First-principles data

crystal  symmetry  case  method  remark  result  experiment
IrCuZn4  P4/mmm  -  r2SCAN  -  ρ0λ along c 11.98 10⁻¹⁶ Ω m²  -
Cd3SeTe2  P3m1  -  PET-OMat-S (machine-learned potential)  -  formation energy from the elements -0.50 eV/atom  -
SrAlAuS3  Cmcm  -  HSE06  -  lowest ω_opt(Γ) (< 0 if imaginary) -91.92 1/cm  -
Ga2Al3N3As2  Imm2  -  r2SCAN  -  near-Fermi-level density of states (DOS, window half-width ≈ 0.2 eV) 0.051 states/eV per atom  -
Mg2Rh6C  Fm-3m  -  HSE06  -  formation energy from the elements -0.39 eV/atom  -
PdBaAs  P-6m2  on the lattice of LiBaAs  LDA  -  C13 40.17 GPa; C33 75.71 GPa; C44 27.13 GPa; isotropic Poisson ratio (VRH) 0.309; vL (polycrystal) 3.697 km s⁻¹; aggregate shear-wave velocity VS 1.945 km s⁻¹  -
Ti3Ir2ZnGa2Al  Amm2  -  r2SCAN  -  formation energy from the elements -0.67 eV/atom  -
Al2Ir  Pmmm  -  r²SCAN-L  -  mean atomic volume 14.2 Å³/atom  -
SrAg3Ga  I4mm  -  r2SCAN  without LO-TO splitting  highest Γ-point phonon frequency 184 1/cm  -
Mg9InSn2  P4/mmm  on the lattice of Mg9InGa2  r2SCAN  -  mean nearest-neighbour distance 3.072 Å; mean distance between the tin site and the 12 closest atoms 3.084 Å  -
Hf2SnSTe5  Cm  -  rev-vdW-DF2  doubtful: it includes the strain energy of another functional's geometry  formation energy from the elements -0.70 eV/atom  -
GeB2ZrS3O3  P1  -  r2SCAN  -  electron band mass 1.85 m0  -
HgTe  P42/mnm  -  HSE06  without LO-TO splitting  highest Γ-point phonon frequency 138 1/cm  HgTe (zinc blende, F-43m): highest zone-centre phonon 116 cm⁻¹ (film, 1.5 K, resonant Raman scattering)
Cs2K2ZnAs2  R-3m  -  SevenNet-0 (machine-learned potential)  -  mean atomic volume 43.5 Å³/atom  -
Na4SiCN4  C2/m  -  PBEsol  -  formation energy from the elements -0.29 eV/atom  -
ordered BeZnTe1.5S0.5  Pm  -  r²SCAN+SOC  -  electron band mass 0.33 m0  -